{"compound": "LuScSi2O7", "space_group": "C2/m", "system": "C2 configuration, 67% heteroatomic pairs", "method": "SevenNet-0 (machine-learned potential)", "mean atomic volume [Å³/atom]": 12.3}
{"compound": "hafnium metal (Hf)", "space_group": "Im-3m", "system": "at 2 gigapascals", "method": "PBE", "mean atomic volume [Å³/atom]": 21.8, "measured": "Hf (P63/mmc) at ambient pressure: volume = 22.35 Å³/atom (diffraction)"}
{"compound": "Nb2CN", "space_group": "R-3m", "system": "+3.6% equibiaxial strain in (0001)", "method": "LDA", "mean atomic volume [Å³/atom]": 11.0}
{"compound": "ScZn2Se3F", "space_group": "P-6m2", "method": "PET-MAD-S 1.6 (machine-learned potential)", "mean atomic volume [Å³/atom]": 17.6}
{"compound": "Ge2As2Te5", "space_group": "P-3m1", "method": "LDA", "mean atomic volume [Å³/atom]": 25.7}
{"compound": "ordered Ta0.5Nb0.5P", "space_group": "Imm2", "system": "uniaxial strain ∥ [010]: +2.25%", "method": "PBE", "mean atomic volume [Å³/atom]": 16.1}
{"compound": "Nb2WTiO8", "space_group": "Pm", "method": "MACE-MPA-0 (machine-learned potential)", "mean atomic volume [Å³/atom]": 12.0}
{"compound": "Ag3Cu4Al3", "space_group": "P3m1", "system": "+3% biaxial strain in the (0001) plane", "method": "PET-MAD-S 1.6 (machine-learned potential)", "mean atomic volume [Å³/atom]": 15.0}
{"compound": "NbV2MoO6", "space_group": "R3", "method": "PBEsol", "remark": "doubtful", "mean atomic volume [Å³/atom]": 10.3}
{"compound": "Pb2ZrTiO6", "space_group": "P4/mmm", "method": "PBEsol", "mean atomic volume [Å³/atom]": 13.1}
{"compound": "AlBSb2", "space_group": "P3m1", "method": "PET-OMat-S (machine-learned potential)", "mean atomic volume [Å³/atom]": 24.1}
{"compound": "rock-salt ZnO", "space_group": "Fm-3m", "method": "LDA", "mean atomic volume [Å³/atom]": 9.3, "measured": "ZnO (P63mc): volume = 11.90 Å³/atom (293 K, diffraction)"}
{"compound": "ordered Zr0.25Ti0.75Re2", "space_group": "P3m1", "method": "r2SCAN", "mean atomic volume [Å³/atom]": 16.4}
{"compound": "SnBi2Sb2Te7", "space_group": "P-3m1", "method": "PET-OMat-S+D3(BJ) (machine-learned potential)", "mean atomic volume [Å³/atom]": 32.5}
{"compound": "HoRu2Ge2", "space_group": "I4/mmm", "method": "r2SCAN", "mean atomic volume [Å³/atom]": 17.8}
{"compound": "Ag3PSe3", "space_group": "R3c", "method": "PET-OMat-S+D3(BJ) (machine-learned potential)", "remark": "doubtful: it relaxed to a cell whose proportions differ from the given one's by over 8%", "mean atomic volume [Å³/atom]": 21.8}
{"compound": "Cr2NiZn", "space_group": "P4/mmm", "method": "PBEsol", "remark": "not the ground state", "mean atomic volume [Å³/atom]": 12.1}
{"compound": "CdHfMoO6", "space_group": "P312", "method": "vdW-DF-C09", "mean atomic volume [Å³/atom]": 12.6}
{"compound": "ordered CdSe0.5Te0.5", "space_group": "R3m", "system": "-2% equibiaxial strain in (0001)", "method": "PBE", "mean atomic volume [Å³/atom]": 32.1}
{"compound": "Ge2SiN4", "space_group": "Pm", "system": "+2% equibiaxial strain in (001)", "method": "PBEsol", "mean atomic volume [Å³/atom]": 12.0}
{"compound": "Hf2Si3C5", "space_group": "P3m1", "method": "SCAN", "mean atomic volume [Å³/atom]": 12.4}
{"compound": "CoPdNi2", "space_group": "Pmm2", "system": "+1.2% equibiaxial strain in (010)", "method": "PET-OMat-S (machine-learned potential)", "mean atomic volume [Å³/atom]": 12.3}
{"compound": "rock-salt sodium bromide", "space_group": "Fm-3m", "system": "-1.2% equibiaxial strain in (001)", "method": "PBEsol", "mean atomic volume [Å³/atom]": 25.6, "measured": "unstrained NaBr (Fm-3m): volume = 26.64 Å³/atom (diffraction)"}
{"compound": "HfTaNb2C4", "space_group": "Cmmm", "system": "at 3 gigapascals", "method": "MACE-MPA-0 (machine-learned potential)", "mean atomic volume [Å³/atom]": 11.5}
{"compound": "Hf2NbCr2N5", "space_group": "R3m", "system": "-1% equibiaxial strain in (0001)", "method": "LDA", "mean atomic volume [Å³/atom]": 9.7}
{"compound": "AuAg", "space_group": "P-6m2", "method": "PBE", "mean atomic volume [Å³/atom]": 18.0}
{"compound": "AuGaCl4", "space_group": "Cmmm", "method": "PBE+D3(BJ)", "mean atomic volume [Å³/atom]": 23.9}
{"compound": "Ag3Cu3GaSb", "space_group": "R3m", "method": "PET-OMat-S (machine-learned potential)", "mean atomic volume [Å³/atom]": 16.7}
{"compound": "ordered Ga0.75Al0.25As", "space_group": "Pm", "method": "PBEsol", "mean atomic volume [Å³/atom]": 23.0}
{"compound": "InB3N4", "space_group": "Imm2", "system": "at 3 gigapascals", "method": "r²SCAN+D3(BJ)", "mean atomic volume [Å³/atom]": 10.5}
{"compound": "Ag2VF6", "space_group": "P-3m1", "method": "PBE+D3(BJ)", "mean atomic volume [Å³/atom]": 19.1}
{"compound": "TaNbO5", "space_group": "Cmmm", "method": "PET-OMAD-S (machine-learned potential)", "mean atomic volume [Å³/atom]": 18.8}